Simulation summary

Formula & Space group & Case & observed & Theory & Result \\
\hline
TlAgCdTe$_{2}$ & Pnma, No. 62 & temperature: 300 & - & Boltzmann equation in PET-MAD, on a structure that the potential relaxed and DFT didn't & mean width of the phonons, as a share of their frequency, at 300 K by the Boltzmann equation in a learned potential 28.49 % \\
VO(PO$_{4}$) & C2, No. 5 & - & VO(PO4) (Pnma): volume = 11.87 Å³/atom (diffraction) & DFT-r2SCAN & volume 11.4 Å³/atom \\
ZnHfN$_{2}$ & P3m1, No. 156 & - & - & DFT-HSE06 & formation energy -1.06 eV/atom \\
Cd$_{2}$SbAs & Pca2$_{1}$, No. 29 & temperature: 600, bands: hse06, carriers: holes, doping: 19 & - & r2SCAN's bands fitted to HSE06's (with spin-orbit coupling) & band gap of the bands used, in HSE06 with spin-orbit coupling 0.54 eV \\